{"compound": "CsVO2(SeO3)", "space_group": "P2_1", "system": "(100) surface, O-terminated, with O and Se beneath, from the bulk band edges", "method": "HSE", "conduction band minimum below the vacuum level [eV]": 3.07}
{"compound": "inverse perovskite Sc3InN", "method": "r²SCAN", "volume [Å3/atom]": 17.7, "experiment": "volume 17.60 Å³/atom (diffraction)"}
{"compound": "copper zirconium sulfide (CuZr5S10)", "space_group": "P1", "system": "(01-1) surface, terminated by 5 S, with 5 Zr, 5 S and Cu beneath and, on the other side, Cu-terminated, with 5 S beneath", "method": "r²SCAN", "mean specific surface energy [J/m^2]": 0.13, "mean tensile surface stress averaged over in-plane directions [N/m]": -0.1}
{"compound": "chromium sulfide (CrS2)", "space_group": "R3m", "system": "(0001) surface, S-terminated, with Cr beneath, from the bulk band edges", "method": "r2SCAN+rVV10", "E_vac − E_VBM [eV]": 6.34}
{"compound": "V2P4S13", "space_group": "P-1", "system": "(011) surface, terminated by 2 S, with 2 S and S beneath", "method": "r2SCAN+rVV10", "energy of the lowest unoccupied surface state below the CBM [eV]": 0.24, "tensile surface stress τ averaged over in-plane directions [N/m]": 0.1}
{"compound": "β-Si3N4", "system": "substitutional titanium impurity at the silicon site complexed with a substitutional magnesium impurity at the silicon site", "method": "PBE0", "remark": "some electrons of Mg_Si–Ti_Si(-3) may be the host's own", "ε(3-/2-) − Ev [eV]": 5.36}
{"compound": "diamond cubic Si", "space_group": "Fd-3m", "system": "Sn on Si's site next to interstitial Co", "method": "r²SCAN", "Eb for Sn_Si^{0} + Co_i^{1+} ⇌ (Sn_Si-Co_i)^{1+} (positive = bound) [eV]": 0.00}
{"compound": "rubidium sodium nickel oxide (RbNa2NiO2)", "space_group": "I4/mmm", "system": "(101) surface, terminated by a half layer of Rb, with Na beneath, from the bulk band edges", "method": "r²SCAN", "remark": "The ionisation energy lies outside the usual range, so it may be wrong", "conduction band minimum below the vacuum level [eV]": 0.19}
{"compound": "intermetallic K4ZnBi2", "space_group": "C222_1", "system": "(010) surface, terminated by a half layer of K, with K2Zn beneath, from the bulk band edges", "method": "HSE", "E_vac − E_VBM [eV]": 2.59}
{"compound": "C54 TiSi2", "system": "V_Si-mediated Ge_Si diffusion", "method": "r²SCAN", "E_mig along [3 -1 0] [eV]": 0.79, "energy of the highest saddle point for an impurity jump [eV]": 0.59, "upper limit of the migration energy for three-dimensional diffusion [eV]": 0.85}
{"compound": "lanthanum titanium vanadium oxide (La2TiVO6)", "space_group": "P2_1/c", "system": "(10-1) surface, O-terminated, with O and O beneath", "method": "r2SCAN+U", "surface formation energy [J/m^2]": 1.39}
{"compound": "Cd4OS3", "space_group": "Pmn2_1", "system": "vacancy on the oxygen sublattice, in the growth regime where the defect forms most readily", "method": "r2SCAN with HSE06 band edges", "remark": "further charges may be stable", "defect formation energy with EF halfway between the VBM and CBM [eV]": 0.50}
{"compound": "lithium oxide (Li2O)", "space_group": "Fm-3m", "system": "substitutional copper impurity at the lithium site, in the growth regime where the defect forms most readily", "method": "r2SCAN with HSE06 band edges", "defect formation energy with EF halfway between the VBM and CBM [eV]": 1.23}
{"compound": "HfSiO4", "space_group": "I41/amd", "system": "Al on Si's site next to F on O's site", "method": "HSE", "Eb for p-type limit, EF = Ev (positive = bound) [eV]": 0.48, "Eb for EF = Ev + Eg/2 (positive = bound) [eV]": 1.12, "Eb for neutral defects (positive = bound) [eV]": 6.70}
{"compound": "Cu2HgSiTe2Se2", "space_group": "C2", "system": "vacancy on the selenium sublattice", "method": "r2SCAN+rVV10 with HSE06 band edges", "ε(1-/0) − Ev [eV]": 0.80, "Ec − ε(1-/0) [eV]": 0.04}
{"compound": "AlSiP", "space_group": "P3m1", "system": "substitutional selenium impurity at the phosphorus site, Wyckoff site 1b, x = 1/3, y = 2/3, z = 0.09", "method": "r2SCAN with HSE06 band edges", "ε(0/1+) − Ev [eV]": 1.61, "Ec − ε(0/1+) [eV]": 0.04}